Calculations on RbErS₂ (R3̄m) (+2% uniaxial strain parallel to [11̄00]) with DFT-PBEsol yield a magnetic moment per atom of 0.75 Bohr magnetons per atom.
Calculations on Fe2CoPd9 (P4/mmm) with optPBE-vdW yield a magnetic moment per atom of 0.96 Bohr magnetons per atom.
With DFT-PBEsol, we obtain for Ni₆CuCo (P4/mmm) a magnetic moment per atom of 0.64 Bohr magnetons per atom.
With rev-vdW-DF2, we obtain for MoPt₂S₆ (C2/m) a magnetic moment per atom of 0.19 Bohr magnetons per atom.
Calculations on Mn₃FePd₂ (P4/mmm) with DFT (LDA) yield a magnetic moment per atom of 1.81 Bohr magnetons per atom.
With r²SCAN+SOC, we obtain for TaIrNi₂ (P4/mmm) (at the lattice parameters of TaCoNi₂) a magnetic moment per atom of 0.00 Bohr magnetons per atom.
With DFT-HSE06, we obtain for UCuP₂ (I4/mmm) (+4.5% isotropic strain within the (001) plane) a magnetic moment per atom of 0.51 Bohr magnetons per atom. Experimentally, UCuP2 (I4/mmm) has a net moment of 0.245 μB/atom (by magnetic measurements, on a single crystal).
With DFT-HSE06, we obtain for Ti₃CrTe₆ (R3̄) (remark: doubtful) a magnetic moment per atom of 0.21 Bohr magnetons per atom.